Calculated properties

We ran HSE06 hybrid DFT on a neutral Tl vacancy (V_{Tl}) (next to 5 K, 1 Na and 6 Tl) in Tl13Na3K8 (R-3m) (24-atom supercell) (remark: doubtful: the average over energy may be far from the value at the Fermi level itself, and can even change the other way) and found that its electronic DOS in a window of about ±0.4 eV centered on the Fermi energy is 0.352 states/eV per atom.

When neutral Ge on the Ga site (Ge_{Ga}) (site 2 of 3) in Ga3Ba4Ge (Pmm2) (32-atom supercell) is calculated with r2SCAN meta-GGA, the electronic DOS in a window of about ±0.4 eV centered on the Fermi energy is 0.755 states/eV per atom.

We ran r2SCAN meta-GGA on neutral Al on the Ag site (Al_{Ag}) (next to 12 Ag) in AlAg7 (C2/m) (32-atom supercell) and found that its electronic DOS in a window of about ±0.4 eV centered on the Fermi energy is 0.278 states/eV per atom.

When a neutral Ga vacancy (V_{Ga}) (site 2 of 3) in Ga4Ir3RuY2 (P-4m2) (30-atom supercell) is calculated with r2SCAN meta-GGA, the electronic DOS in a window of about ±0.4 eV centered on the Fermi energy is 0.527 states/eV per atom.

We ran r2SCAN meta-GGA on MnCeSi (P4/nmm) and found that its electronic DOS in a window of about ±0.4 eV centered on the Fermi energy is 1.590 states/eV per atom.

When delafossite CoPdO2 (R-3m) is calculated with DFT-LDA, the electronic DOS in a window of about ±0.4 eV centered on the Fermi energy is 0.388 states/eV per atom.

As measured, Fe3Ge (Pm-3m) has an ordered moment of 2.2 μB (for Fe, by magnetisation measurements). We ran BEEF-vdW on L12 Fe3Ge and found that its electronic DOS in a window of about ±0.4 eV centered on the Fermi energy is 0.851 states/eV per atom and its maximum local spin moment is 2.253 μ_B.

When AgMgBa (Fmmm) is calculated with vdW-DF3-opt2, the electronic DOS in a window of about ±0.4 eV centered on the Fermi energy is 0.767 states/eV per atom.

We ran DFT (PBEsol) on Mg2EuSiGe (Cmcm) and found that its electronic DOS in a window of about ±0.4 eV centered on the Fermi energy is 1.296 states/eV per atom, its electron spin polarization in an energy window around EF is 71.56 %, its maximum local spin moment is 6.551 μ_B and its alloy formation enthalpy from the I4/mmm parent compounds EuMg2Ge2 and EuMg2Si2 is 2.385 meV/atom.

We ran HISS on Zn3Cu13 (P-6m2) and found that its electronic DOS in a window of about ±0.4 eV centered on the Fermi energy is 0.197 states/eV per atom.

We ran DFT-LDA on Ti2BrCl3I2 (Pm) (remark: doubtful: the cells may differ in a second way, such as a distortion that only some of them made, so their differences needn't come from the stated change) and found that its electronic DOS in a window of about ±0.4 eV centered on the Fermi energy is 0.999 states/eV per atom.

We ran SOGGA on a Co-for-Pd substitution (Co_{Pd}) in AlNi4PdP (P4/mmm) (1 out of 4) (remark: doubtful: the average over energy may be far from the value at the Fermi level itself, and can even change the other way) and found that its electronic DOS in a window of about ±0.4 eV centered on the Fermi energy is 0.452 states/eV per atom.

We ran HISS on GaAlCu4Ni6 (C2/m) and found that its electronic DOS in a window of about ±0.4 eV centered on the Fermi energy is 0.239 states/eV per atom.

When Al substituting for Ga (7-fold site) in Ba4Ga2O (P21/m) (1 in 8) is calculated with r2SCAN meta-GGA, the electronic DOS in a window of about ±0.4 eV centered on the Fermi energy is 0.711 states/eV per atom.

We ran DFT (PBEsol) on a Pb-for-Ga substitution (Pb_{Ga}) in Al2GaPt4Y (R-3m) (1 out of 4) and found that its electronic DOS in a window of about ±0.4 eV centered on the Fermi energy is 0.283 states/eV per atom.

When a Hg-for-Al substitution (Hg_{Al}) (8-fold site) in Al3Ir2Mn (P4/mmm) (1 out of 12) is calculated with MS-B86bl, the electronic DOS in a window of about ±0.4 eV centered on the Fermi energy is 0.376 states/eV per atom, the electron spin polarization in an energy window around EF is -15.15 %, the total magnetization of the cell is 9.674 μ_B and the maximum local spin moment is 2.530 μ_B.

We ran MS-PBEl on a neutral Ba vacancy (V_{Ba}) (site 2 of 2) in CuNiBa2 (R3m) (28-atom supercell) and found that its electronic DOS in a window of about ±0.4 eV centered on the Fermi energy is 0.801 states/eV per atom.

When a Si-for-In substitution (Si_{In}) in Ga2InLa4 (R-3m) (1 out of 4) is calculated with r2SCAN meta-GGA, the electronic DOS in a window of about ±0.4 eV centered on the Fermi energy is 0.876 states/eV per atom.

When an As-for-Se substitution (As_{Se}) (site 3 of 4) in TiHf3Se8 (P-3m1) (1 out of 24) is calculated with rVV10, the electronic DOS in a window of about ±0.4 eV centered on the Fermi energy is 0.177 states/eV per atom.

When LaB2C6 (P6/mmm) is calculated with optPBE-vdW, the electronic DOS in a window of about ±0.4 eV centered on the Fermi energy is 0.223 states/eV per atom.

When a Cd-for-Cr substitution (Cd_{Cr}) (4-fold site) in Cr23C6 (Fm-3m) (1 out of 23) is calculated with OFR2, the electronic DOS in a window of about ±0.4 eV centered on the Fermi energy is 0.868 states/eV per atom.

When a neutral Nb-on-Zn antisite in Nb2Rh9Zn (P4/mmm) (48-atom cell) is calculated with HSE03, the electronic DOS in a window of about ±0.4 eV centered on the Fermi energy is 0.545 states/eV per atom.

We ran HSEsol on a neutral O interstitial (O_{i}) in In9Y2Ca (P4/mmm) (24-atom supercell) and found that its electronic DOS in a window of about ±0.4 eV centered on the Fermi energy is 0.360 states/eV per atom.

When a neutral Zr vacancy in Zr3Ti3GaSb2 (P-62m) (27-atom cell) is calculated with r2SCAN meta-GGA, the electronic DOS in a window of about ±0.4 eV centered on the Fermi energy is 0.679 states/eV per atom.

We ran vdW-DF-cx on Co2LiO4 (Fd-3m) and found that its electronic DOS in a window of about ±0.4 eV centered on the Fermi energy is 0.946 states/eV per atom and its maximum local spin moment is 0.001 μ_B.

When Ni substituting for Pd (4-fold site) in Pd3Te4 (I41/amd) (1 in 12) is calculated with HSE06 hybrid DFT, the electronic DOS in a window of about ±0.4 eV centered on the Fermi energy is 0.447 states/eV per atom.

We ran BEEF-vdW on Sc7Ge2Te2 (Imm2) and found that its electronic DOS in a window of about ±0.4 eV centered on the Fermi energy is 1.035 states/eV per atom.

We ran WC on a Pd-for-Ag substitution (Pd_{Ag}) in GaCu2AgSc4 (R-3m) (1 out of 4) and found that its electronic DOS in a window of about ±0.4 eV centered on the Fermi energy is 0.818 states/eV per atom.

We ran r2SCAN meta-GGA on neutral Pt on the In site (Pt_{In}) in In2ZnPt9 (P4/mmm) (24-atom supercell) and found that its electronic DOS in a window of about ±0.4 eV centered on the Fermi energy is 0.844 states/eV per atom.

When a Hg-for-Al substitution (Hg_{Al}) (next to 10 Al and 2 Ta) in Al7Ta (Fm-3m) (1 out of 56) is calculated with DFT (PBEsol), the electronic DOS in a window of about ±0.4 eV centered on the Fermi energy is 0.609 states/eV per atom.

When AuSrSbSe3 (P21/m) is calculated with HISS, the electronic DOS in a window of about ±0.4 eV centered on the Fermi energy is 0.062 states/eV per atom.

We ran AM05 on a neutral Al vacancy (V_{Al}) in AlBaGe (P-6m2) (24-atom supercell) and found that its electronic DOS in a window of about ±0.4 eV centered on the Fermi energy is 0.556 states/eV per atom.